crystal; space group; case; theory; remark; result; measured
Cs2NaLaCl6; P4/mmm, tetragonal; at 2 GPa; r²SCAN; -; "lattice constant a 7.526 Å; lattice constant c 5.479 Å; density 3.427 g/cm³; mean distance to the nearest neighbour 2.885 Å; shortest distance from Cs to its first shell of neighbours 3.763 Å; longest distance from Cs to its first shell of neighbours 3.819 Å"; Cs2NaLaCl6 (elpasolite, Fm-3m): density = 3.26 g/cm³ (single crystal, Ce-doped)
LaNi2Si; R-3m; +3.38% shear strain between [0001] and [11-20]; r²SCAN; -; "density of states within about 0.2 eV of the Fermi level 0.602 states/eV per atom; mean Fermi velocity 4.611 10⁵ m/s; energy relative to the unstrained cell 0.596 meV/atom; shear stress 0.367 GPa"; -
α-MoSi2; I4/mmm, tetragonal; -; GGA-PBE; without LO-TO splitting; top optical phonon 424 cm⁻¹; highest zone-centre phonon = 440 cm⁻¹ (Raman scattering)
Mo3W5N8; C2/m, monoclinic; -; GGA-PBE; -; "lattice constant a 9.893 Å; lattice constant b 5.710 Å; lattice constant c 5.767 Å; density 13.45 g/cm³; mean distance to the nearest neighbour 2.183 Å; β of the conventional cell 90.02 °"; -
Pd2Si; P6_3/mmc, hexagonal; at 20 GPa; AM05; -; volume 12.7 Å³ per atom; Pd2Si (P-62m) at ambient pressure: volume = 13.94 Å³/atom (diffraction)
NbTiO4; P2_1/c, monoclinic; -; PBE+U; -; calculated band gap 0.00 eV; -
InH2F; P4/mmm; -; GGA-PBE; -; volume 15.7 Å³ per atom; -
GeSiO4; P2, monoclinic; -1.5% uniaxial strain along [001]; r²SCAN; doubtful; hole mass (harmonic mean over directions) 4.520 m_e; -
CuO; P42/mmc; -1.5% biaxial strain in the (001) plane; PBEsol+D3(BJ); -; "density of states within about 0.2 eV of the Fermi level 0.559 states/eV per atom; mean Fermi velocity 2.994 10⁵ m/s"; -
Cu6AlGe; Pmm2, orthorhombic; -; PET-OMAD-S (machine-learned potential); -; volume 12.1 Å³ per atom; -
ScAlTe2H2; Pmm2, orthorhombic; -; vdW-DF-cx; -; density of states within about 0.2 eV of the Fermi level 0.204 states/eV per atom; -
Sn3SiO8; Immm, orthorhombic; -; GGA-PBE; -; lowest optical phonon at the zone centre (negative if imaginary) 100.8 cm⁻¹; -
FeCoPtNi; Pmmm, orthorhombic; -0.8% biaxial strain in the (001) plane; SevenNet-l3i5 (machine-learned potential); -; volume 12.2 Å³ per atom; -
HfZrN2F2; P-4m2; -; GGA-PBE; -; volume 11.6 Å³ per atom; -
Cu2TlInSe4; I-4; -1.2% uniaxial strain along [001]; PET-OMAD-S (machine-learned potential); -; volume 24.5 Å³ per atom; -
YZrPt4; F-43m, cubic; at 15 GPa; optB86b-vdW; -; density of states within about 0.2 eV of the Fermi level 0.587 states/eV per atom; -
rock-salt InTe; -; -; PBE+D3(BJ); doubtful; energy relative to the P63/mmc structure -32.70 meV/atom; -
Ba2LaRuO6; P-1, triclinic; +2% uniaxial strain along [100], other dimensions held; HSE06@PBE; -; calculated band gap 2.17 eV; -
MgCd2ZnTe4; I-4, tetragonal; +1% biaxial strain in the (001) plane; GGA-PBE; -; strain normal to the (001) plane -1.234 %; -
ZnSnN2; P-6m2, hexagonal; -; PBE+D3(BJ); -; "density of states within about 0.2 eV of the Fermi level 0.203 states/eV per atom; mean Fermi velocity 2.841 10⁵ m/s"; -
θ-Al2O3; -; +1.5% shear strain between [010] and [100]; GGA-PBEsol; -; hole mass (harmonic mean over directions) 3.972 m_e; -
periclase (MgO); -; +0.75% uniaxial strain along [110]; HSE; -; calculated band gap 6.12 eV; unstrained MgO (Fm-3m): band gap = 7.8 eV (direct)
InGa3Sb4; P-43m, cubic; -2.25% biaxial strain in the (111) plane; GGA-PBE; -; "energy relative to the unstrained cell 10.67 meV/atom; mean in-plane stress, positive in tension -2.369 GPa"; -
LiMnPO4; I-4, tetragonal; -; HSE; -; largest spin moment on one atom 4.565 μB; LiMnPO4 (Pnma): ordered moment = 4.29 μB (for Mn)
Ir2B3C; Pmn21; -; PET-OMat-S (machine-learned potential); -; lowest optical phonon at the zone centre (negative if imaginary) 36.60 cm⁻¹; -
In4Ga3AlN8; Pm, monoclinic; -; AM05; -; volume 13.5 Å³ per atom; -
Li2SbNbO6; P4/m; -; r²SCAN; -; mean electron mass 0.38 electron masses; -
Zr2Ta3NbN6; P-6m2, hexagonal; -; GGA-PBEsol; -; "density 11.54 g/cm³; mean distance to the nearest neighbour 2.198 Å; lattice constant a 3.003 Å; lattice constant c 16.62 Å; mean distance from the Zr site to its 6 nearest neighbours 2.265 Å"; -
CuPt-ordered GaAlAs2; R3m, rhombohedral; -; SevenNet-0 (machine-learned potential); -; volume 23.6 Å³ per atom; -
Na2TaNbO6; R3, rhombohedral; +1.5% biaxial strain in the (0001) plane; r²SCAN; -; "energy relative to the unstrained cell 5.506 meV/atom; mean in-plane stress, positive in tension 4.516 GPa"; -
TiB; Pnma, orthorhombic; -2% biaxial strain in the (001) plane; GGA-PBEsol; -; "longest distance from Ti to its first shell of neighbours 2.543 Å; strain normal to the (001) plane 0.851 %"; -
double perovskite Ba2ScNbO6; -; -; RPBE; -; calculated smallest direct gap 2.595 eV; -